Computed values

| Crystal | Symmetry | experiment | Theory | Result |
|---|---|---|---|---|
| Ir3Se2I5 | P-1 | - | r2SCAN+D4 | formation energy from the elements -0.20 eV atom⁻¹ |
| BaHg(CO3)2 | P21/c | - | HSE06 | calculated energy band gap 4.82 eV |
| BaZn(BO3)F | P-6, No. 174 | - | r²SCAN | total magnetic moment per atom 0.00 μ_B/atom |
| LiPbF3 | Pnma, No. 62 | - | HSE06 | calculated minimum direct energy gap 5.41 eV |
| U4Si3 | C2/m, No. 12 | - | r²SCAN | formation energy from the elements -0.33 eV atom⁻¹ |
| MnWI5 | C2221, No. 20 | - | r2SCAN+U+rVV10 | calculated energy band gap 2.57 eV |
| stannic selenide | Pnnm, No. 58 | SnSe2 (P-3m1): volume 25.64 Å³/atom (diffraction) | PBE | average volume per atom 27.5 Å^3/atom |
| MgCrAs | P4/nmm | - | r2SCAN+rVV10 | total magnetic moment per atom 0.00 μ_B/atom |